First-principles data

r²SCAN+rVV10 run on Cs5 Cu1 Se12 Y6 (P21/m) finished: cell volume per atom = 30.4 A^3/atom
r²SCAN+U run on Mg2NiO3 (P63/mmc) finished: K0 = 179 GPa
revTPSS run on Au1 Ta3 (P4/nmm) finished: enthalpy of formation = -0.09 eV/atom
r²SCAN+rVV10 run on Ba20 Cs1 O20 (P1) finished: equilibrium morphology flatness = 1, proportion of the equilibrium particle surface occupied by the dominant facet type = 34 %
r²SCAN+U run on λ-manganese(IV) oxide finished: cell volume per atom = 10.9 A^3/atom; vs lab value: MnO2 (P42/mnm): volume = 9.25 Å³/atom (diffraction)
r²SCAN run on Ni1 Si3 Zr3 (C2/m) finished: mean formation energy of a set of vacancies = 2.32 eV
r²SCAN run on Ba6Ti3Te2O18 (Immm) finished: D_calc = 6.19 g/cm³, formation energy ΔEcp relative to the most competing phases = 34 meV/atom, cohesive energy (E_coh) = 5.60 eV/atom
r²SCAN+rVV10 run on RbGaSe3 (P21/c) finished: cell volume per atom = 30.3 A^3/atom
r²SCAN run on Fe5 Nb4 Ni2 Si1 (C2/m), (101) surface plane finished: surface energy per unit area = 2.60 J m⁻²
HSE run on La1 P1 S4 (I41/acd) finished: calculated energy gap = 3.51 eV
r²SCAN run on Bi1 Mn2 Rh3 (P4/nmm), (001) surface plane finished: surface energy per unit area = 1.53 J m⁻²
r²SCAN run on Hf3 K1 N4 (P63mc), NSP calculation finished: enthalpy of formation = -1.59 eV/atom